DFT results

β-Cr2N, +3% axial strain in the [1-100] direction by PBEsol -> volume 9.5 Å³ per atom [measured: unstrained Cr2N (P-31m): volume 9.97 Å³/atom (diffraction)]
Fe4Co2PdNi [P4mm, tetragonal], -2% axial strain in the [110] direction by MACE-MPA-0 (machine-learned potential) -> volume 12.3 Å³ per atom
Sr2CoWO6 [Fm-3m, cubic] by PBEsol -> volume 12.1 Å³ per atom [measured: Sr2CoWO6 (P21/c): volume 12.39 Å³/atom (diffraction)]
gamma-Ge3N4 [Fd-3m, cubic] by PBEsol -> volume 10.0 Å³ per atom
KPbTa2O6 [Fm-3m], +2% uniaxial strain along [110] by r²SCAN -> volume 13.1 Å³ per atom
C2H6Cl5TaTe [Cmc21] by SevenNet-0+D3(BJ) (machine-learned potential) -> volume 17.4 Å³ per atom [measured: volume 17.25 Å³/atom (100 K, diffraction)]
ZrNiCuIn [F-43m, cubic] by PET-OMat-S (machine-learned potential) -> volume 16.1 Å³ per atom
anti-CdI2-type Ti2O, +0.5% axial strain in the [0001] direction by PET-OMat-S (machine-learned potential) -> volume 12.3 Å³ per atom
HfMoW2O10 [Cm] by r²SCAN -> volume 13.7 Å³ per atom
CsTmS2 [R-3m], +2% biaxial strain in the (0001) plane by SevenNet-l3i5 (machine-learned potential) -> volume 29.5 Å³ per atom
Hf5Fe4Al [P4/mmm, tetragonal] by MACE-MPA-0 (machine-learned potential) -> volume 16.1 Å³ per atom
In4GaAsSb4 [Imm2, orthorhombic], (001)-plane biaxial strain: +1.6% by PBEsol -> volume 32.6 Å³ per atom